Simulation summary

## La2FeSi4 in Amm2, double counting: fixed, kelvin: 600
PBEsol+DMFT at 600 K with a fixed double counting results
magnetic ions' share of the states at the poorer edge of the gap by DMFT, taken as 0 if there is no gap or a wide band sets it: 0.00 %

## cubic antiperovskite CuMn3N, (310) surface
DFT-r2SCAN results
surface energy: 1.7 J/m2

## Ga2Ge3N4 in P1
DFT-r2SCAN results
volume: 15 Å³/atom

## Cr2YAs3 in #194
r²SCAN+rVV10 results
formation energy: -0.8 eV/atom

## Al4MoC3 in #166
DFT-r2SCAN results
formation energy: -0.2 eV/atom

## Bi2O3 in Fdd2
DFT-r2SCAN results
volume: 24 Å³/atom
observed: Bi2O3 (P-421c): volume = 16.91 Å³/atom (diffraction)

## Sr7Ni2Pd15 in P-3m1
DFT-r2SCAN results
volume: 19 Å³/atom

## HgMgS2 in #33
r²SCAN+rVV10 results
shear modulus: 16 GPa
Young's modulus: 45 GPa